formula & space group & case & functional & remark & result & lab value \\
\hline
MnTiF6 & Fm-3m & +2% uniaxial strain along [111] & MS-B86bl & - & largest spin moment on one atom 4.628 μB; energy relative to the unstrained cell 0.816 meV/atom; uniaxial stress, positive in tension 0.871 GPa & - \\
AlCoMn₂ & F4̄3m & +1% uniaxial strain parallel to [001] & HLE17 & - & largest spin moment on one atom 3.757 μB & - \\
BaFeAsO6 & P312 & - & LDA (VWN) & not the ground state & largest spin moment on one atom 2.174 μB & - \\
VZrI₆ & P3̄1m & - & revPBE0 & not the ground state & largest spin moment on one atom 2.591 μB & - \\
GaFe₂Nb & Fm3̄m & using the VFe₂Ga cell parameters & LDA & - & largest spin moment on one atom 0.000 μB & - \\
TiWS2Te2 & P-6m2 & -1% uniaxial strain along [11-20] & r²SCAN+rVV10 & - & largest spin moment on one atom 0.104 μB; energy relative to the unstrained cell 0.884 meV/atom; uniaxial stress, positive in tension -1.101 GPa & - \\
Cr₂Se₃ & R3̄c & - & r2SCAN & - & largest spin moment on one atom 3.078 μB & Cr2Se3 (R-3): ordered moment 2.6 μB (for Cr, 6.5 K, quoted from the magnetic structure study of Adachi et al.) \\
FeInB₂O₆ & R3̄ & - & PBEsol+SOC & not the ground state & largest spin moment on one atom 4.046 μB; largest orbital moment on one atom, in size 0.019 μB & - \\
MnCd₄Se₂Te₃ & Imm2 & - & r2SCAN & not the ground state & largest spin moment on one atom 4.553 μB & - \\
NaIrF6 & R-3m & - & LAK & - & largest spin moment on one atom 1.389 μB & - \\
MnSrCs₂Br₆ & P3̄m1 & - & MGGAC & - & largest spin moment on one atom 4.586 μB & - \\
AcCuF6 & C2/m & - & PBEsol & - & largest spin moment on one atom 1.097 μB & - \\
VTe₂ & P6₃mc & - & HSE12 & - & largest spin moment on one atom 1.992 μB & - \\
VCl₂ & C2/m & - & LDA (VWN) & - & largest spin moment on one atom 2.405 μB & - \\
MnKCsF₂Cl₄ & I4̄m2 & - & WC & - & largest spin moment on one atom 2.749 μB & - \\
CrSBr & Pmmn & - & rVV10 & - & largest spin moment on one atom 2.693 μB & ordered moment 3.09 μB (for Cr, at 1.8 K, by neutron diffraction, on a powder) \\